Cs3RbI4 [Im-3m]; GGA-PBEsol; ε(0) 8.4
ZnSc<sub>2</sub>GeN<sub>4</sub> [I-42m]; GGA-PBEsol; ε(0) 12.5
CdGeO<sub>3</sub> [R-3c]; GGA-PBEsol (remark: doubtful); ε(0) 51.5
InPS<sub>2</sub>Se<sub>2</sub> [P1]; GGA-PBEsol; ε(0) 10.7
CaZnAs [C2/m]; GGA-PBEsol (remark: doubtful); ε(0) 20.5
C<sub>16</sub>H<sub>22</sub>Br<sub>6</sub>F<sub>2</sub>Sb<sub>2</sub>Sn [P-1]; r2SCAN+D3(BJ); ε(0) 4.8
AlNbO<sub>4</sub> [P2<sub>1</sub>2<sub>1</sub>2], +1% (100) biaxial strain, out-of-plane dimension fixed; GGA-PBEsol; ε(0) 54.0; vs lab value: unstrained AlNbO4 (C2/m): static permittivity = 12 (ceramic, at microwave frequency)
Ca<sub>2</sub>SbH [P4/nmm]; GGA-PBEsol (remark: doubtful); ε(0) 17.7
CdSc<sub>2</sub>O<sub>4</sub> [P-42m]; GGA-PBEsol; ε(0) 7.9
NaBeAs [P6<sub>3</sub>/mmc], -2% (10-10) biaxial strain; GGA-PBEsol; ε(0) 12.0
GeSiO4 [I41md], +3% biaxial strain in the (001) plane; r²SCAN; ε(0) 22.6
LiCaH<sub>3</sub> [Pm-3m]; PBEsol+D3(BJ); ε(0) 18.1
Hf<sub>3</sub>ZrO<sub>8</sub> [Amm2]; r²SCAN (remark: doubtful: two programs disagree under PBEsol); ε(0) 91.1
cristobalite-type GeO<sub>2</sub> [P4<sub>1</sub>2<sub>1</sub>2]; GGA-PBEsol; ε(0) 5.7; vs lab value: GeO2 (phase not stated): static permittivity = 7.44 (in the basal plane, 298 K, infrared)
RbLaO<sub>2</sub> [R-3m]; GGA-PBEsol; ε(0) 19.3
AuBiO<sub>2</sub> [P6<sub>3</sub>/mmc]; GGA-PBEsol; ε(0) 43.8
GaAsO<sub>3</sub> [R3m]; LDA; ε(0) 9.9
UCaO<sub>4</sub> [R-3m]; r²SCAN; ε(0) 18.1
MgZn<sub>2</sub>O<sub>3</sub> [I-4m2], -1% (110) biaxial strain; GGA-PBEsol; ε(0) 8.2
NaO [P6<sub>3</sub>/mmc]; GGA-PBEsol; ε(0) 7.0
alpha-Li<sub>3</sub>N, +2% (0001) biaxial strain, out-of-plane dimension fixed; r²SCAN; ε(0) 10.5; vs lab value: unstrained Li3N (P6/mmm): static permittivity = 6 (along c, infrared reflectivity)
c-BN, +1% (111) biaxial strain; GGA-PBEsol; ε(0) 7.0; vs lab value: unstrained BN (zincblende, F-43m): static permittivity = 7.1
Cs<sub>4</sub>HClBr<sub>2</sub> [P2/m]; GGA-PBEsol; ε(0) 7.2
Sc3InN4 [Pm-3m]; GGA-PBEsol (remark: doubtful); ε(0) 67.4
C<sub>6</sub>H<sub>28</sub>N<sub>6</sub>S<sub>6</sub>Si<sub>2</sub> [P-1]; r²SCAN; ε(0) 5.5
NaC<sub>9</sub>H<sub>7</sub>O<sub>7</sub> [P-1], -0.5% strain applied along the [001] axis; GGA-PBEsol; ε(0) 4.7
alpha-UCdO<sub>4</sub>; GGA-PBEsol; ε(0) 24.1
Cs2UO4 [I4/mmm]; GAM; ε(0) 19.8
hexagonal La<sub>2</sub>O<sub>3</sub> [P-3m1], +2% strain along the [11-20] axis, no transverse cell relaxation; GGA-PBEsol; ε(0) 29.3; vs lab value: unstrained La2O3 (P-3m1): static permittivity = 30 (approximate)
GaAsO<sub>4</sub> [P2<sub>1</sub>/c]; GGA-PBEsol (remark: doubtful); ε(0) 15.9
Ti2N2S [Cmc21], +2% uniaxial strain along [001]; GGA-PBEsol; ε(0) 15.0
NaLiNb<sub>2</sub>Se<sub>4</sub> [P-3m1]; GGA-PBEsol; ε(0) 14.9